DFT results

With r²SCAN, we obtain for zircon lutetium orthovanadate a volume of 12.8 Å³/atom. Experiment gives it a volume of 12.80 Å³/atom (298 K, diffraction). Calculations on C10H8I2N2Pt (C2/c, no. 15) (under 0.5 GPa) with PET-OMat-S+D3(BJ) (machine-learned potential) (remark: doubtful: it relaxed to a cell whose proportions differ from the given one's by over 8%) yield a volume of 12.0 Å³/atom. In experiments on C10H8I2N2Pt (C2/c) at ambient pressure, the volume is 13.24 Å³/atom (295 K, diffraction). Calculations on VNO2F6 (Cmmm, no. 65) with HSE06+D3 yield a volume of 13.0 Å³/atom. Calculations on Sr2CuF6 (Cmce, no. 64) (-1% uniaxial strain parallel to [100]) with GGA-PBEsol yield a volume of 14.8 Å³/atom. In experiments on unstrained Sr2CuF6 (Cmce), the volume is 14.88 Å³/atom (diffraction). Calculations on RuAgF6 (P-31c, no. 163) (under 5 GPa) with HSE yield a volume of 13.4 Å³/atom. Calculations on As2S2Se (R3m) (+0.5% biaxial strain in the (0001) plane) with SevenNet-0+D3(BJ) (machine-learned potential) yield a volume of 21.2 Å³/atom. With vdW-DF-cx, we obtain for In2B2N3As (P3m1, no. 156) a volume of 13.2 Å³/atom. With r²SCAN, we obtain for Cr2ZrTi2CN4 (Imm2) a volume of 10.0 Å³/atom. Calculations on Na2H16SO12 (P-1) with r2SCAN+D3(BJ) (remark: doubtful: the cell isn't fully relaxed) yield a volume of 8.3 Å³/atom. In experiments on Na2H16SO12 (P-1), the volume is 8.45 Å³/atom (293 K, diffraction). With HSE, we obtain for SrPbGe2O6 (Fm-3m, no. 225) (+1.5% uniaxial strain parallel to [111]) a volume of 11.2 Å³/atom. With HSE, we obtain for MgVF5 (C2/c, no. 15) a volume of 12.1 Å³/atom. With GGA-PBEsol, we obtain for NpIr2Si2 (P4/nmm, no. 129) (remark: not the ground state) a volume of 16.3 Å³/atom. Calculations on CaCu4SbAs (Cmmm, no. 65) with WC yield a volume of 16.5 Å³/atom. Calculations on Ga3AlBN5 (R3m) with r2SCAN+SOC yield a volume of 10.1 Å³/atom. With r²SCAN, we obtain for ZrTi3O8 (Pm, no. 6) (-2.4% uniaxial strain parallel to [010]) a volume of 11.9 Å³/atom. Calculations on TaSi3C4 (R3m) with SevenNet-l3i5 (machine-learned potential) yield a volume of 11.4 Å³/atom.